First-principles data

## In4S3Se3 in Pm, freestanding sheet, 2 layers
PET-OMat-S+D3(BJ) (machine-learned potential) results
cleaving energy: 0.4 J/m²

## MgVO2 in C2/m, neutral Li interstitial, 32-atom cell, from the pure elements
r2SCAN+D3(BJ)-ATM results
formation enthalpy: 5.2 eV

## NiAs-type AlAs, Be at the Al position (BeAl), 1 in 18
DFT (r2SCAN) results
substitution energy: 1.3 eV

## ScPoBr in Pmmn, neutral Po antisite on the Sc site (PoSc), 24-atom cell, from the pure elements
optB88-vdW results
remark: doubtful: it includes the strain energy of another functional's geometry
formation enthalpy: 4.2 eV

## alpha-GaBr2, (001)-oriented surface, 15.0 Å film
DFT (r2SCAN) results
mean nearest-neighbour (NN) spacing: 2.454 Å
slab thickness between the outermost nuclei: 14.17 Å
minimum atomic pair distance r_min: 2.335 Å

## TiSiO4 in P63mc
GW (G0W0 from HSE06) results
calculated electronic band gap: 7.7 eV

## CrCo4Ga3 in P4/mmm
optB88-vdW results
remark: doubtful: the average over energy may be far from the value at the Fermi level itself, and can even change the other way
spin polarisation in the vicinity of the Fermi level: 44.36 %

## Mn8V3FeAl4 in Pm-3m
mBEEF results
remark: doubtful: it includes the strain energy of another functional's geometry
E_f: -0.2 eV atom⁻¹

## ZrCuSi in Pnma
hybrid DFT (HSE06) results
calculated electronic band gap: 0.0 eV

## SrBi2O4 in C2/m, P substituting for O (site 2 of 4), 1 in 16
r2SCAN+rVV10 results
average distance from the dopant site to its nearest neighbor: 2.522 Å
relative change in volume per atom: 10.66 %

## La3AlO in Pm-3m, N at the O position (NO), 1 in 8
hybrid DFT (HSE06) results
remark: doubtful: it includes the strain energy of another functional's geometry
substitution energy: 2.6 eV

## LaNiCu2 in P63/mmc
optPBE-vdW results
E_f: -0.2 eV atom⁻¹

## Cd2ZnSSe2 in P3m1, (11-20)-oriented surface, 8.3 Å film
PET-OMat-S (machine-learned potential) results
surface energy: 0.3 J/m²

## CaAg2Ga in Pnma
r2SCAN+rVV10 results
remark: doubtful: it includes the strain energy of another functional's geometry
E_f: -0.3 eV atom⁻¹

## WNiSi in Pnma
DFT (r2SCAN) results
calculated electronic band gap: 0.0 eV

## Ti5Si4 in P41212
HISS results
DOS within ~0.4 eV of EF: 0.408 states/eV per atom

## Hf3TiMo2C4N2 in C2
hybrid DFT (HSE06) results
E_f: -0.9 eV atom⁻¹

## RbTlS in P3m1, Se at the S position (SeS), 1 in 9
hybrid DFT (HSE06) results
substitution energy: -0.1 eV

## Ba2LaRuO6 in R-3
r2SCAN+D3(BJ) results
remark: not the ground state
largest local magnetic moment (spin contribution): 1.820 μ_B
observed: Ba2LaRuO6 (P-1): ordered moment 1.96 μB (powder, for Ru, neutron diffraction)

## Cu2GeTe3 in Imm2, (010)-oriented surface, 18.8 Å film
GAM results
vacuum work function: 4.5 eV

## Mo3Ge4Si2 in C2/m, Ga at the Ge position (GaGe) (next to 3 Ge, 5 Mo and 2 Si), 1 in 12
DFT (PBEsol) results
substitution energy: 0.0 eV

## TaNbCrRu, (110)-oriented film, about 11 Å thick, with Mn for the outermost Cr
r2SCAN-L results
vacuum work function: 4.5 eV

## Ti5Ge2Si in Fmmm, neutral Ge vacancy (VGe), 32-atom cell
DFT (r2SCAN) results
average nearest-neighbor outward relaxation at the defect site: -0.004 Å
maximum change in position of a host atom: 0.116 Å

## Sn2Te3 in C2/m
r2SCAN+rVV10 results
atomic volume: 32 Å^3/atom